crystal  space group  system  measured  functional  theoretical smallest direct gap [eV]
InAlGa2P4  No. 38  -  -  r2SCAN meta-GGA  1.728
rock salt magnesium selenide  No. 225  -1.5% uniaxial strain parallel to [111]  unstrained MgSe (zincblende, F-43m): band gap = 4.0 eV  HSE06 hybrid DFT  3.497
ordered In0.8Ga0.2N  No. 82  -  In0.8Ga0.2N (alloy, P63mc): band gap = 0.98 eV (film, 10 K, photoluminescence)  HSEsol  0.804
Cs2Sb2STe3  No. 1  -  -  DSH  2.650
YAP (yttrium monoaluminate)  -  +1.2% uniaxial strain parallel to [100]  -  rMS-RPBEl  6.038
SnLi2GeBr6  No. 146  -  -  DFT (PBEsol)  2.494
AlN  F-43m  -  AlN (F-43m): smallest direct gap = 5.93 eV (film, spectroscopic ellipsometry)  HSE06 hybrid DFT  5.581
NbYN2  No. 194  (0001) plane strained biaxially by +4.5%, remaining dimensions unchanged  -  optB86b-vdW  0.384
GeS (germanium(II) sulfide)  No. 36  keeping the SnS lattice  unstrained GeS (Pnma): smallest direct gap = 1.59 eV (single crystal, 295 K, photoreflectance)  HSE06 hybrid DFT  2.358
Cd3Se2Te  Imm2  -  -  B3LYP  1.374
AcAgOS  P4/nmm  on the lattice of AcAgOSe  -  CAM-B3LYP  4.722
HfW2O8 (hafnium tungstate)  No. 164  under biaxial strain of +1.6% in the (0001) plane  -  DD-r2SCANH  6.880